Simulation summary

monoclinic Sn₂Ge₃SSe₄ (Cm), (001)-plane biaxial strain: -0.5% by r²SCAN → E(ε) − E(0) 0.450 meV/atom, ⟨σ_∥⟩ (tension positive) -0.525 GPa
orthorhombic TaNb₃O₈ (tantalum niobium oxide) (Pmmm) by GGA-PBE → a-axis lattice constant 2.915 Å, unit-cell parameter b 7.021 Å, c lattice constant 7.026 Å, theoretical density 6.785 g cm⁻³, average distance from each atom to its closest neighbor 2.028 Å, shortest O nearest-neighbour distance 2.011 Å
cubic Ti₄Co₇Si₆ (titanium cobalt silicide) (Im-3m) by MACE-MPA-0 (machine-learned potential) (remark: without LO-TO splitting) → highest phonon wavenumber at q = 0 (without LO–TO splitting) 415 1/cm
CoAgTe4 (P2/m), +0.75% biaxial strain in the (001) plane by DFT-LDA → density of states within about 0.2 eV of the Fermi energy 0.571 states/eV per atom
trigonal ZrTa₃Nb₄N₈ (zirconium tantalum niobium nitride) (P3m1), (0001)-plane biaxial strain: +1.5% by GGA-PBE → volume per atom 11.1 Å³/atom
orthorhombic ScFeTa₂O₈ (scandium iron tantalum oxide) (Imm2), constrained to the ScAlTa₂O₈ lattice by GGA-PBE → magnetic moment per atom 0.42 μB per atom
orthorhombic Sr₂HfPbO₆ (strontium hafnium lead oxide) (Amm2) by GGA-PBEsol (remark: doubtful) → directional harmonic mean hole mass ⟨1/m_h*⟩⁻¹ 1.033 m_0
hexagonal Nb₂CSb (P6₃/mmc), constrained to the Nb₂CAs lattice by WC → computed band gap 0.00 eV
C54-titanium disilicide, at 6 GPa by GGA-PBEsol → density of states within about 0.2 eV of the Fermi energy 0.352 states/eV per atom
Sr2RhO2S2 (Imm2), +0.75% uniaxial strain along [001] by GGA-PBE → a-axis lattice constant 4.013 Å, unit-cell parameter b 4.536 Å, c lattice constant 14.43 Å, theoretical density 4.732 g cm⁻³, average distance from each atom to its closest neighbor 2.297 Å, shortest S nearest-neighbour distance 2.348 Å
rhombohedral GeSi₉ (R3m), (0001)-plane biaxial strain: -0.75% by GGA-PBE → E(ε) − E(0) 1.494 meV/atom, ⟨σ_∥⟩ (tension positive) -1.560 GPa
trigonal VSn₂S₃Se₃ (P3m1), uniaxial strain ε = -3.6% along [1-100] by PBE+D3(BJ) → magnetic moment per atom 0.12 μB per atom
Cr3Se4 (C2/m), on the lattice of Cr3Te4 by GGA-PBE → magnetic moment per atom 1.43 μB per atom
monoclinic Mo₅CrN₆ (molybdenum chromium nitride) (C2/m), (001)-plane biaxial strain: -1% by GGA-PBEsol → a-axis lattice constant 14.45 Å, unit-cell parameter b 2.784 Å, c lattice constant 5.591 Å, theoretical density 9.093 g cm⁻³, average distance from each atom to its closest neighbor 2.099 Å, shortest Mo nearest-neighbour distance 2.103 Å
Bi₃SbSe₆, two-dimensional crystal, +2% in-plane uniaxial strain perpendicular to the shortest lattice vector by GGA-PBEsol → ionization potential (IP) 5.75 eV
Bi₂Te₂Se, two-dimensional crystal by r²SCAN → directional harmonic mean hole mass ⟨1/m_h*⟩⁻¹ 0.352 m_0
orthorhombic PtNi₃ intermetallic (Pmmm), uniaxial strain ε = +0.8% along [010] by GGA-PBEsol → magnetic moment per atom 0.58 μB per atom; vs expt.: unstrained Ni0.75Pt0.25 (alloy): saturation moment per atom 0.44 μB
IrCo (R-3m), -0.8% biaxial strain in the (11-20) plane by GGA-PBEsol → volume per atom 12.3 Å³/atom
ZB gallium arsenide by GFN1-xTB (tight binding) → volume per atom 24.1 Å³/atom; vs expt.: volume 22.59 Å³/atom (diffraction)
Mg2AsCl (R3m) by GGA-PBEsol → bulk modulus 29 GPa
α′-Ag₃In by GGA-PBE → E_form -0.03 eV atom⁻¹
tetragonal gallium tantalate (I4₁/amd) by r²SCAN → average electron effective mass 1.71 m_0
trigonal AlCu₂InO₄ (aluminum copper indium oxide) (P-3m1), (0001)-plane biaxial strain: -1.6% by GGA-PBEsol → a-axis lattice constant 3.018 Å, c lattice constant 11.67 Å, theoretical density 6.003 g cm⁻³, average distance from each atom to its closest neighbor 1.900 Å, shortest Cu nearest-neighbour distance 1.848 Å, longest center-to-vertex distance in the Cu coordination polyhedron 1.858 Å
trigonal InGaNSb (P3m1), constrained to the InAlNSb lattice by r²SCAN (remark: doubtful) → average Fermi velocity 4.359 10⁵ m/s
rhombohedral dimolybdenum nitride (R-3m) by GGA-PBEsol → volume per atom 11.7 Å³/atom; vs expt.: Mo2N (I41/amd): volume 11.76 Å³/atom (diffraction)
wurtzite beryllium sulfide (P6₃mc) by GGA-PBEsol → computed minimum direct band gap 5.026 eV
tetragonal Pb₂Hg₃Se₅ (lead mercury selenide) (I-4m2) by DFT-LDA → volume per atom 31.3 Å³/atom
rhombohedral InGaAs₂ (indium gallium arsenide) (R3m), constrained to the InGaP₂ lattice by optB88-vdW → computed band gap 0.00 eV; vs expt.: Ga0.5In0.5As (alloy): band gap 0.8 eV (polycrystal, 100 K, direct, n = 5e16 to 2.5e18 cm-3, photoconductivity)
MgZn2O3 (I-4m2), +1.2% biaxial strain in the (001) plane by GGA-PBEsol → computed band gap 1.37 eV; vs expt.: MgZn2O3 (alloy, P63mc): band gap 3.99 eV (film, optical transmission)
orthorhombic Hf₂ZrMoSi₄ (hafnium zirconium molybdenum silicide) (Pmmm) by GGA-PBE → theoretical density 8.048 g cm⁻³, average distance from each atom to its closest neighbor 2.666 Å, a-axis lattice constant 3.759 Å, unit-cell parameter b 4.727 Å, c lattice constant 7.623 Å, average distance from the Zr site to its 4 nearest neighbors 2.670 Å
monoclinic Li₂ScYS₄ (lithium scandium yttrium sulfide) (C2/m), constrained to the Li₂ScBiS₄ lattice by HSE → computed minimum direct band gap 2.963 eV
cubic CuAl intermetallic (Pm-3m) by r²SCAN → volume per atom 12.9 Å³/atom; vs expt.: CuAl (C2/m): volume 14.03 Å³/atom (diffraction)